According to MACE-MPA-0 (machine-learned potential), HgSiBi2 in P3m1 has a bulk modulus of 28 GPa. At the HSEsol level, K2O6BrCl in R3m (+2.4% [1-100] uniaxial strain) shows a calculated minimum vertical band gap of 5.834 eV. According to DFT (r2SCAN), rock-salt gallium nitride has an average volume per atom of 9.4 A^3/atom. As measured, GaN (P63mc) has a volume of 11.52 Å³/atom (diffraction). At the DFT (r2SCAN) level, SrAl2ZrO6 in R32 (remark: doubtful) shows a directionally averaged hole effective mass (harmonic mean) of 1.758 m_e. According to DFT (LDA), CrMoN2 in Pmm2 has a calculated Eg of 0.00 eV. According to DFT (r2SCAN), TaNb5Mo6Al4 in C2 (remark: doubtful) has a DOS within ~0.4 eV of EF of 0.797 states/eV per atom. At the AM05 level, cubic zirconium carbide shows an E_form of -0.90 eV atom⁻¹. Experiment gives it a formation enthalpy of -44 kcal/mol (NaCl type, 298 K). According to DFT (r2SCAN), Li2MnN2 in P-3m1 (-1.5% uniaxial strain along [1-100]) has a net spin moment of 0.60 Bohr magnetons per atom. At the SevenNet-0 (machine-learned potential) level, MgCd2Zn5Te8 in P3m1 shows an elastic tensor component C44 of 11.00 GPa. According to DFT (r2SCAN), titanium nitride ((001) biaxial strain, ε = -0.75%) has a calculated Eg of 0.00 eV. As measured, unstrained TiN (rock-salt (B1), Fm-3m) has a band gap of 0 eV (a metal, no gap). At the PET-OMat-S (machine-learned potential) level, WO2Cl in P4/mmm ((001) biaxial strain, ε = -0.8%) shows an average volume per atom of 18.5 A^3/atom. At the MACE-MPA-0 (machine-learned potential) level, Ba2SrZr3O9 in Pmm2 (remark: without LO-TO splitting) shows a highest phonon wavenumber at q = 0 (without LO–TO splitting) of 765 1/cm. According to rSCAN, tin carbide in R-3m has a DOS within ~0.2 eV of EF of 0.113 states/eV per atom. According to DFT (PBE), TiTaMo4 in Amm2 (+2.4% [001] uniaxial strain) has a DOS within ~0.2 eV of EF of 0.661 states/eV per atom, a ΔE vs. the undeformed cell of 6.129 meV atom⁻¹ and an applied uniaxial stress (σ > 0 for tension) of 4.869 GPa. According to DFT (PBEsol), MgReSbBi in I4/mmm (at 2 GPa) has a lattice parameter a of 4.266 Å, a c-axis length of 19.02 Å, a mass density of 10.39 g/cc, a mean nearest-neighbour distance of 2.897 Å, a minimum first-shell distance around Re of 2.807 Å and a distance from rhenium to the furthest atom in its first coordination sphere of 3.016 Å. According to DFT (r2SCAN), a 2D slab of SnSSe (remark: doubtful) has an EA of 5.02 eV.